DFT results

ZnSiSb$_2$ in No. 33 was studied in HSE, where its computed minimum vertical band gap equals 1.028 eV.
Within HSE, yttrium scandium nitride (YScN$_2$) in No. 65 is found to have a computed minimum vertical band gap of 1.131 eV and a m$_h$* (harmonic average over directions) of 0.354 m_e.
Within GLLB-SC, ordered CdPbSe$_{0.5}$S$_{1.5}$ in No. 5 (fixed Cd$_2$Hg$_2$SeS$_3$ cell) is found to have a computed minimum vertical band gap of 1.776 eV.
Within HSE, Rb4I3BrF4 in Amm2 is found to have a computed minimum vertical band gap of 2.833 eV.
rock-salt CaO in Fm-3m (+3% uniaxial strain along [110]) was studied in HSE, where its computed minimum vertical band gap equals 5.574 eV. Experiment gives unstrained CaO (NaCl type, Fm-3m) a smallest direct gap of 6.88 eV (single crystal, 2 K, direct gap at X point).
Within DD-RSH-CAM, Li$_4$NI in No. 166 (fixed Li$_4$NBr cell) is found to have a computed minimum vertical band gap of 3.820 eV.
strontium peroxide in No. 71 (at a pressure of 2.5 GPa) was studied in HSE, where its computed minimum vertical band gap equals 4.428 eV.
Within B3PW91, magnesium calcium oxide (MgCaO$_2$) in No. 59 is found to have a computed minimum vertical band gap of 6.249 eV.
Cs2Rb2BeAsP in R3m was studied in mTASK, where its computed minimum vertical band gap equals 3.865 eV.
Within r²SCAN, CsRbHCl in No. 160 is found to have a computed minimum vertical band gap of 3.897 eV.
SrAu2GeS2Se2 in C2 (on the lattice of SrAg2GeS2Se2) was studied in HSE, where its computed minimum vertical band gap equals 0.796 eV.
ordered Ga$_{0.5}$Al$_{0.5}$N in No. 160 (+0.5% uniaxial deformation along [11$\bar{2}$0]) was studied in DFT-LDA, where its computed minimum vertical band gap equals 2.813 eV.
Within PBE0, PbHg$_4$Se$_2$Te$_3$ in No. 160 is found to have a computed minimum vertical band gap of 0.523 eV.
Within HISS, Al2In2PAsSb2 in Cm (-1.5% uniaxial strain along [100]) is found to have a computed minimum vertical band gap of 0.829 eV, a total energy per atom referenced to zero strain of 2.157 meV/atom and a uniaxial tensile stress (negative in compression) of -1.671 GPa.
r-BN in R3m was studied in LDA (VWN), where its computed minimum vertical band gap equals 4.556 eV. In the lab, BN (hexagonal (h-BN), P63/mmc) shows a smallest direct gap of 6.45 eV (film, doped, 300 K, photocurrent excitation spectroscopy).
RbBrF in I4/mmm (on the lattice of RbIF) was studied in DSH, where its computed minimum vertical band gap equals 6.061 eV.
NbO2F in Cc was studied in DFT-LDA, where its computed minimum vertical band gap equals 2.595 eV. In experiments on NbO2F (alloy, Pm-3m), the band gap is 3.1 eV (diffuse reflectance).
ZnSb2Te in R3m was studied in optB86b-vdW+U (remark: doubtful: the gap is so narrow that the bands may be crossed or inverted), where its computed minimum vertical band gap equals 0.377 eV.
Within HSE, strontium silver phosphide (SrAgP) in No. 194 is found to have a computed minimum vertical band gap of 0.882 eV.
cesium silver rhodium fluoride (Cs$_2$AgRhF$_6$) in No. 225 was studied in HSE, where its computed minimum vertical band gap equals 3.828 eV.
Within r²SCAN+D3(BJ), ordered Ga$_{0.25}$Al$_{0.75}$As in No. 160 is found to have a computed minimum vertical band gap of 1.686 eV. As measured, Ga0.25Al0.75As (alloy, F-43m) has a smallest direct gap of 2.42 eV (300 K, Schottky barrier photoresponse).
francium potassium iodide (FrKI$_2$) in No. 166 (-1.5% (0001) biaxial strain) was studied in GGA-PBEsol, where its computed minimum vertical band gap equals 3.603 eV.
Within HSE, ordered BaSe$_{0.75}$Te$_{0.25}$ in No. 47 (fixed Pb$_4$Se$_3$Te cell) is found to have a computed minimum vertical band gap of 2.003 eV.
Within N12-SX, beryllium mercury zinc selenide (BeHg$_2$Zn$_2$Se$_5$) in No. 119 (uniaxial strain ∥ [100]: +2.4%, transverse dimensions constant) is found to have a computed minimum vertical band gap of 1.256 eV.
calcium selenogallate in No. 111 was studied in r²SCAN, where its computed minimum vertical band gap equals 1.641 eV.
Within GGA-PBEsol, BeZnTe2 in Pmc21 is found to have a computed minimum vertical band gap of 1.851 eV.
Within GW (G0W0@PBE), Mg3NSb in Pm-3m (at 6 GPa) is found to have a computed minimum vertical band gap of 1.383 eV. Experiment gives Mg3NSb (Pm-3m) a smallest direct gap of 1.3 eV (film, 295 K, optical absorption onset).
scandium indium lead bromide (ScInPbBr$_6$) in No. 149 was studied in HSE, where its computed minimum vertical band gap equals 3.810 eV.
Within AM05, LiLa2CuO2S2 in P-4m2 is found to have a computed minimum vertical band gap of 2.027 eV.
Within HSE, In$_3$Al$_2$P$_4$N in No. 160 is found to have a computed minimum vertical band gap of 0.209 eV.
ZnTl2Se4 in P-42m was studied in HSE, where its computed minimum vertical band gap equals 0.870 eV and its m$_h$* (harmonic average over directions) equals 0.227 m_e.
ordered BeCdS$_{1.5}$Te$_{0.5}$ in No. 160 was studied in vdW-DF3-opt2, where its computed minimum vertical band gap equals 0.955 eV.